Computed values

Q: What does MS2 give for Sb2CuSn (Fm-3m, No. 225) (remark: doubtful)?
A: The electronic density of states near the Fermi level (within about 0.2 eV) is 0.456 states/eV per atom.

Q: What does PBE give for In2GaBSb4 (R3m, No. 160)?
A: The electronic density of states near the Fermi level (within about 0.2 eV) is 0.109 states/eV per atom.

Task: estimate the PBE result for Sr5Cd4Al (P4/mmm, No. 123).
Answer: electronic density of states near the Fermi level (within about 0.2 eV) 0.670 states/eV per atom

Task: estimate the revTPSS result for CaCuP (P63/mmc, No. 194).
Answer: electronic density of states near the Fermi level (within about 0.2 eV) 0.159 states/eV per atom

Q: What does PBE give for nickel oxide (NiO) (P63mc, No. 186) (on the lattice of ZnO)?
A: The electronic density of states near the Fermi level (within about 0.2 eV) is 0.828 states/eV per atom, the mean carrier speed at the Fermi energy is 1.938 10⁵ m/s, the DOS spin polarization near E_F is -97.16 % and the largest single-site spin moment (m_max) is 1.562 μB.
Experiment gives unstrained NiO (Fm-3m) an ordered moment of 1.8 μB (for Ni, antiferromagnetic).

Q: What does PBE give for half-Heusler CuMnSb (remark: not the ground state)?
A: The electronic density of states near the Fermi level (within about 0.2 eV) is 0.486 states/eV per atom, the mean carrier speed at the Fermi energy is 5.546 10⁵ m/s, the DOS spin polarization near E_F is -28.22 % and the largest single-site spin moment (m_max) is 3.959 μB.
In the lab, CuMnSb (F-43m) shows an ordered moment of 3.4 μB (for Mn, 10 K, time-of-flight neutron powder diffraction refinement).

Q: What does PBE give for C16 Zr2Ni (I4/mcm, No. 140)?
A: The electronic density of states near the Fermi level (within about 0.2 eV) is 1.055 states/eV per atom.

Task: estimate the PBEsol result for nickel disilicide (NiSi2) (P4/mmm, No. 123).
Answer: electronic density of states near the Fermi level (within about 0.2 eV) 0.362 states/eV per atom and mean carrier speed at the Fermi energy 6.546 10⁵ m/s